DFT results

Formula & Space group & Case & experiment & Functional & Remark & E$_{vac}$ − E$_{VBM}$ [eV] \\
\hline
(11$\bar{2}$0) trigonal MgGeN$_{2}$ surface & P3m1 & 9.6 Å slab & - & PBE+D3(BJ) & - & 4.88 \\
(0 0 1) monoclinic YNbO$_{4}$ surface & P2/c & 5.3 Å slab & - & LDA & - & 7.39 \\
(11$\bar{2}$0) rhombohedral In$_{4}$AlAs$_{2}$Sb$_{3}$ surface & R3m & 4.5 Å slab & - & PBE & - & 4.99 \\
In3P2As & I-4m2 & (100) surface, 6.4 Å film & - & PBE & - & 5.07 \\
orthorhombic LaScO3 & Pnma & (001) surface, 5.6 Å film & - & PBEsol & - & 5.60 \\
(0 0 1) baddeleyite-type NbNO surface & P2$_{1}$/c & 10.2 Å slab & - & PBE & - & 6.80 \\
trigonal HfSSe & P3m1 & atomically thin sheet, 2 layers thick & - & rVV10 & - & 5.81 \\
Sn2CGe & R3m & (11-20) surface, 3.9 Å film & - & PBEsol & - & 4.60 \\
(10$\bar{1}$0) hexagonal GeHfO$_{4}$ surface & P6$_{3}$mc & 5.2 Å slab & - & revPBE & - & 5.43 \\
(0 1 0) orthorhombic SnSi$_{2}$Ge$_{3}$ surface & Imm2 & film thickness: 6.1 Å, termination: H & - & PBE & - & 4.35 \\
(1 1 1) cubic Cs$_{2}$GeCl$_{6}$ surface & Fm$\bar{3}$m & 17.7 Å slab & - & HSE06 & - & 7.54 \\
(0 1 0) monoclinic Ge$_{2}$SiN$_{4}$ surface & P2$_{1}$/m & 6.1 Å slab & - & HSE06@PBE & - & 7.01 \\
ordered In0.5Ga0.5AlS3(010) & Cm, #8 & 3.7 Å thick film & - & PBE & - & 5.34 \\
HfO2 & P42/nmc & (100) surface, 7.1 Å film & - & r2SCAN & - & 6.13 \\
karrooite (MgTi2O5) & Cmcm & (001) surface, 15.0 Å film & - & r2SCAN & - & 6.34 \\
BiSbS3 & - & sheet & - & LAK & - & 6.17 \\
Ga3Te2Se & Cm & sheet, 2 layers & - & LDA & doubtful & 5.25 \\
GeSi2C2Sn & Cm & (010) surface, 3.4 Å film & - & PBEsol & - & 5.05 \\
(0 1 0) monoclinic InSbTe$_{3}$ surface & Cc & 16.3 Å slab & - & PBE & - & 5.26 \\
(1 1 0) double perovskite Ba$_{2}$ZnMoO$_{6}$ surface & - & 5.8 Å slab & - & r2SCAN & - & 5.51 \\
(11$\bar{2}$0) trigonal Pb$_{2}$SnS$_{2}$Se surface & P3m1 & 6.4 Å slab & - & LDA & - & 4.71 \\
HfZrO4 & P21/m & (010) surface, 7.1 Å film & - & PBE & - & 5.78 \\
orthorhombic Ge$_{2}$SSe & Pmc2$_{1}$ & atomically thin sheet, 2 layers thick & Ge2SSe (alloy, Pnma): ionisation energy 5.6 eV (XPS) & HSE06@PBE & doubtful & 4.80 \\
Cd3SSeTe (11-20) & P3m1, No. 156 & 6.6 Å thick film & - & PBE+D3(BJ) & - & 5.59 \\